r2SCAN+U+rVV10 run on Co2YTlCl8 (R-3, #148) finished: size of the spin moment per cobalt atom with spin-orbit interaction included = 2.55 Bohr magnetons
DFT (r2SCAN) run on Fe5Cr (C2/m, #12) finished: Cr 3d orbital occupancy per atom = 5.1, DOS-weighted average of E − EF over occupied Cr 3d states = -3.02 eV, Fe 3d orbital occupancy per atom = 6.7, DOS-weighted average of E − EF over occupied Fe 3d states = -2.78 eV
DFT (r2SCAN) run on Sc3NiAl3Si2 (P-62m) finished: mean atomic volume = 16.4 Å3/atom
DFT (r2SCAN) run on Y6PN2S2 (C2/m, #12) finished: mean atomic volume = 20.1 Å3/atom
r2SCAN+rVV10 run on C26H26F2O2Ti (C2, #5) finished: magnitude of e²qQ/h at the O site = 10.8 MHz, highest nuclear quadrupole resonance frequency of oxygen = 2.99 MHz, EFG Vzz (F) = 7.47 ×10²¹ V/m², ηQ(F) = 0.89
r2SCAN+U run on KMoS2O8 (P-3, #147) finished: average molybdenum spin moment with its induced spin polarisation included = 3 Bohr magnetons
r2SCAN+U run on MnLi2Na2O4 (C2/m, #12) finished: me* along b = 1.1 m₀, electron effective mass me* at 14° from c = 9.4 m₀, effective electron mass at 14° to the a* axis = 25 m₀
DFT (r2SCAN) run on Na3As (Fm-3m, #225) finished: mean atomic volume = 22.1 Å3/atom; vs experimental value: Na3As (P63/mmc): volume 25.17 Å³/atom (diffraction)
r2SCAN+U+rVV10 run on KSr3Cu4Cl12 (R32) finished: mean atomic volume = 30.4 Å3/atom
DFT (r2SCAN) run on ZnPdRhLa2 (P2_1/m, #11) finished: imaginary part of the dielectric constant due to interband transitions at 3 eV = 15, imaginary part of the dielectric constant due to interband transitions at 5 eV = 7.0
DFT (r2SCAN) run on Sc3Fe2B2N3 (I4/mmm, #139) finished: EFG Vzz (Fe) = -0.15 ×10²¹ V/m², ηQ(Fe) = 0.00, EFG Vzz (B) = -1.18 ×10²¹ V/m², ηQ(B) = 0.00, magnitude of e²qQ/h at the B site = 1.16 MHz, highest nuclear quadrupole resonance frequency of boron = 0.581 MHz
DFT (r2SCAN) run on Zn2Co4La3 (C2/m, #12) finished: compression modulus = 70 GPa
r2SCAN+rVV10 run on Er7FeI12 (R-3) (remark: 4f levels left out) finished: calculated bandgap = 0.17 eV
DFT (r2SCAN) run on ZrFe6Al6 (Immm) finished: Zr magnetic moment = -0.18 Bohr magnetons
DFT (r2SCAN) run on InY4Si3 (Pmm2, #25) finished: plasma frequency = 3.45 eV, root-mean-square Fermi velocity = 4.53 ×10⁵ m/s, ρ0λ product = 19.3 ×10⁻¹⁶ Ω m², minimum unscreened plasma frequency = 1.87 eV, largest principal plasma frequency = 5.04 eV, ρ0λ along the best axis = 8.86 ×10⁻¹⁶ Ω m²
hybrid DFT (HSE06) run on MgMnTi2O6 (R3) finished: calculated minimum direct energy gap = 3.54 eV